{"compound": "tetragonal N₄NbTi₃", "space_group": "P4/mmm, tetragonal", "method": "SevenNet-l3i5 (machine-learned potential)", "elastic modulus C44 [GPa]": 92.40, "ν_H": 0.324, "isotropic aggregate V_P [km s⁻¹]": 8.632, "polycrystalline transverse sound velocity [km s⁻¹]": 4.402, "Debye temperature from elastic wave velocities [K]": 682.0}
{"compound": "trigonal ordered MoS₀.₅Se₀.₇₅Te₀.₇₅", "space_group": "P3m1, trigonal", "method": "rVV10", "elastic modulus C44 [GPa]": 14.38, "ν_H": 0.248}
{"compound": "stishovite (O₂Si)", "method": "rigid-ion Morse (force field)", "elastic modulus C44 [GPa]": 129.3, "ν_H": 0.291, "isotropic aggregate V_P [km s⁻¹]": 11.09, "polycrystalline transverse sound velocity [km s⁻¹]": 6.025, "Debye temperature from elastic wave velocities [K]": 986.3, "experiment": "C44 = 252 GPa (stishovite (rutile structure), 298 K), Poisson's ratio = 0.217 (single crystal, Hill average of measured single-crystal constants), longitudinal speed of sound = 11.771 km/s (stishovite, single crystal, 298 K, Hill average from single-crystal constants, Brillouin scattering), transverse speed of sound = 7.12 km/s (stishovite, polycrystal, 298 K, ultrasonic interferometry), Debye temperature = 1217 K (stishovite, from elastic constants, from room-temperature mean sound velocity)"}
{"compound": "Zr7Co6", "space_group": "R-3m", "method": "MACE-MPA-0 (machine-learned potential)", "elastic modulus C44 [GPa]": 23.41, "ν_H": 0.364, "isotropic aggregate V_P [km s⁻¹]": 4.981, "polycrystalline transverse sound velocity [km s⁻¹]": 2.305, "Debye temperature from elastic wave velocities [K]": 303.6}
{"compound": "rhombohedral Co₃Pd₂Si₁₀", "space_group": "R3̄m, rhombohedral", "method": "PET-OMat-S (machine-learned potential)", "elastic modulus C44 [GPa]": 45.78}
{"compound": "tetragonal Cd₂Mn₃O₅", "space_group": "I4/mmm, tetragonal", "method": "MACE-MPA-0 (machine-learned potential)", "elastic modulus C44 [GPa]": 59.13}
{"compound": "rhombohedral BiLi₂NbO₆", "space_group": "R3, rhombohedral", "method": "PET-OMAD-S (machine-learned potential)", "elastic modulus C44 [GPa]": 82.43, "ν_H": 0.230, "isotropic aggregate V_P [km s⁻¹]": 5.696, "polycrystalline transverse sound velocity [km s⁻¹]": 3.375, "Debye temperature from elastic wave velocities [K]": 499.9}
{"compound": "tetragonal Ba₂O₆TiV", "space_group": "P4/mmm, tetragonal", "method": "SevenNet-l3i5 (machine-learned potential)", "elastic modulus C44 [GPa]": 96.97, "ν_H": 0.306, "isotropic aggregate V_P [km s⁻¹]": 6.380, "polycrystalline transverse sound velocity [km s⁻¹]": 3.373, "Debye temperature from elastic wave velocities [K]": 477.7}
{"compound": "HgZnSTe", "space_group": "P3m1", "method": "Stillinger-Weber (force field)", "elastic modulus C44 [GPa]": 21.65, "ν_H": 0.336, "isotropic aggregate V_P [km s⁻¹]": 3.809, "polycrystalline transverse sound velocity [km s⁻¹]": 1.893, "Debye temperature from elastic wave velocities [K]": 211.8}
{"compound": "Zn4HgS5", "space_group": "I-4m2", "method": "Stillinger-Weber (force field)", "elastic modulus C44 [GPa]": 21.98, "ν_H": 0.373, "isotropic aggregate V_P [km s⁻¹]": 4.535, "polycrystalline transverse sound velocity [km s⁻¹]": 2.040, "Debye temperature from elastic wave velocities [K]": 249.2}
{"compound": "trigonal AlN₂Ti", "space_group": "P3m1, trigonal", "method": "MACE-MPA-0 (machine-learned potential)", "elastic modulus C44 [GPa]": 69.97, "ν_H": 0.325, "isotropic aggregate V_P [km s⁻¹]": 8.456, "polycrystalline transverse sound velocity [km s⁻¹]": 4.304, "Debye temperature from elastic wave velocities [K]": 640.4}
{"compound": "rhombohedral Fe₂O₆PbTi", "space_group": "R3, rhombohedral", "method": "MACE-MPA-0 (machine-learned potential)", "elastic modulus C44 [GPa]": 35.86, "ν_H": 0.362, "isotropic aggregate V_P [km s⁻¹]": 5.851, "polycrystalline transverse sound velocity [km s⁻¹]": 2.720, "Debye temperature from elastic wave velocities [K]": 397.7}
{"compound": "hexagonal C₆Ta₅", "space_group": "P6₃/mcm, hexagonal", "method": "SevenNet-0 (machine-learned potential)", "elastic modulus C44 [GPa]": 126.4}
{"compound": "tetragonal Ba₂O₆PbZr", "space_group": "P4/mmm, tetragonal", "method": "MACE-MPA-0 (machine-learned potential)", "elastic modulus C44 [GPa]": 57.91}
{"compound": "hexagonal In₂La₂LiZn", "space_group": "P6̄m2, hexagonal", "method": "PET-OMat-S (machine-learned potential)", "elastic modulus C44 [GPa]": 19.29, "ν_H": 0.325, "isotropic aggregate V_P [km s⁻¹]": 3.175, "polycrystalline transverse sound velocity [km s⁻¹]": 1.617, "Debye temperature from elastic wave velocities [K]": 180.6}
{"compound": "trigonal InN₃Sc₂", "space_group": "P3̄m1, trigonal", "method": "SevenNet-l3i5 (machine-learned potential)", "elastic modulus C44 [GPa]": 83.33, "ν_H": 0.268, "isotropic aggregate V_P [km s⁻¹]": 7.408, "polycrystalline transverse sound velocity [km s⁻¹]": 4.172, "Debye temperature from elastic wave velocities [K]": 603.0}
{"compound": "In4P3Sb", "space_group": "R3m", "method": "DFT-PBEsol", "elastic modulus C44 [GPa]": 23.40, "ν_H": 0.317, "empirically estimated Vickers hardness [GPa]": 3.650, "isotropic aggregate V_P [km s⁻¹]": 4.217, "polycrystalline transverse sound velocity [km s⁻¹]": 2.182, "Debye temperature from elastic wave velocities [K]": 240.8}
{"compound": "hexagonal GeNi₃Si₂Ti₃", "space_group": "P6̄2m, hexagonal", "method": "MACE-MPA-0 (machine-learned potential)", "elastic modulus C44 [GPa]": 112.8, "ν_H": 0.294, "isotropic aggregate V_P [km s⁻¹]": 6.324, "polycrystalline transverse sound velocity [km s⁻¹]": 3.418, "Debye temperature from elastic wave velocities [K]": 476.7}
{"compound": "hexagonal Co₃Cu", "space_group": "P6̄m2, hexagonal", "method": "PET-OMat-S (machine-learned potential)", "elastic modulus C44 [GPa]": 60.57, "ν_H": 0.306, "isotropic aggregate V_P [km s⁻¹]": 5.510, "polycrystalline transverse sound velocity [km s⁻¹]": 2.911, "Debye temperature from elastic wave velocities [K]": 434.6}
{"compound": "rhombohedral Au₂GaLi₄Pb", "space_group": "R3m, rhombohedral", "method": "MACE-MPA-0 (machine-learned potential)", "elastic modulus C44 [GPa]": 19.97}
{"compound": "trigonal AlGaInSb₃", "space_group": "P3m1, trigonal", "method": "DFT-PBEsol", "elastic modulus C44 [GPa]": 22.70, "ν_H": 0.279, "empirically estimated Vickers hardness [GPa]": 3.797, "isotropic aggregate V_P [km s⁻¹]": 3.981, "polycrystalline transverse sound velocity [km s⁻¹]": 2.204, "Debye temperature from elastic wave velocities [K]": 233.1}
{"compound": "LiInTe2", "space_group": "R-3m", "method": "SevenNet-l3i5 (machine-learned potential)", "elastic modulus C44 [GPa]": 11.34, "ν_H": 0.320, "isotropic aggregate V_P [km s⁻¹]": 2.932, "polycrystalline transverse sound velocity [km s⁻¹]": 1.508, "Debye temperature from elastic wave velocities [K]": 165.9}
{"compound": "tetragonal Al₅Ni", "space_group": "P4/mmm, tetragonal", "method": "EAM (force field)", "elastic modulus C44 [GPa]": 36.40, "ν_H": 0.330, "isotropic aggregate V_P [km s⁻¹]": 6.001, "polycrystalline transverse sound velocity [km s⁻¹]": 3.022, "Debye temperature from elastic wave velocities [K]": 402.3}
{"compound": "Y2ScAlO6", "space_group": "P-6m2", "method": "SevenNet-l3i5 (machine-learned potential)", "elastic modulus C44 [GPa]": 94.49, "ν_H": 0.311, "isotropic aggregate V_P [km s⁻¹]": 7.590, "polycrystalline transverse sound velocity [km s⁻¹]": 3.978, "Debye temperature from elastic wave velocities [K]": 563.4}
{"compound": "cubic Pm", "space_group": "Fm3̄m, cubic", "method": "DFT-PBE", "elastic modulus C44 [GPa]": 30.59, "ν_H": 0.251, "isotropic aggregate V_P [km s⁻¹]": 3.066, "polycrystalline transverse sound velocity [km s⁻¹]": 1.767, "Debye temperature from elastic wave velocities [K]": 180.1}
{"compound": "γ-In₂S₃", "space_group": "P3̄m1, trigonal", "method": "PET-OMat-S+D3(BJ) (machine-learned potential)", "elastic modulus C44 [GPa]": 12.82, "ν_H": 0.272}
{"compound": "cubic Pt", "space_group": "Fm3̄m, cubic", "method": "DFT (LDA)", "elastic modulus C44 [GPa]": 90.28, "ν_H": 0.395, "isotropic aggregate V_P [km s⁻¹]": 4.285, "polycrystalline transverse sound velocity [km s⁻¹]": 1.783, "Debye temperature from elastic wave velocities [K]": 245.0, "experiment": "C44 = 76 GPa (fcc), Poisson's ratio = 0.38 (fcc, commercial purity), longitudinal speed of sound = 4.08 km/s (ultrasonic), transverse speed of sound = 1.67 km/s (polycrystal, 293 K), Debye temperature = 240 K (calorimetric, low-temperature limit)"}
{"compound": "rhombohedral ordered Ge₀.₅Sn₀.₅N", "space_group": "R3̄m, rhombohedral", "method": "SevenNet-l3i5 (machine-learned potential)", "elastic modulus C44 [GPa]": 48.13, "ν_H": 0.376, "isotropic aggregate V_P [km s⁻¹]": 6.408, "polycrystalline transverse sound velocity [km s⁻¹]": 2.856, "Debye temperature from elastic wave velocities [K]": 408.9}
{"compound": "simple cubic Bi", "method": "DFT-PBE", "elastic modulus C44 [GPa]": 6.25}
{"compound": "hexagonal C₂GeHgZr₄", "space_group": "P6̄m2, hexagonal", "method": "PET-MAD-S 1.6 (machine-learned potential)", "elastic modulus C44 [GPa]": 53.24}
{"compound": "trigonal ordered Hg₀.₅Zn₀.₅Se₀.₅Te₀.₅", "space_group": "P3m1, trigonal", "method": "Stillinger-Weber (force field)", "elastic modulus C44 [GPa]": 20.05, "ν_H": 0.346, "isotropic aggregate V_P [km s⁻¹]": 3.381, "polycrystalline transverse sound velocity [km s⁻¹]": 1.642, "Debye temperature from elastic wave velocities [K]": 181.6}
{"compound": "trigonal ordered Cd₀.₅Hg₀.₅S₀.₅Te₀.₅", "space_group": "P3m1, trigonal", "method": "PBE+D3(BJ)", "remark": "doubtful", "elastic modulus C44 [GPa]": 8.68, "ν_H": 0.400, "isotropic aggregate V_P [km s⁻¹]": 2.980, "polycrystalline transverse sound velocity [km s⁻¹]": 1.217, "Debye temperature from elastic wave velocities [K]": 131.9}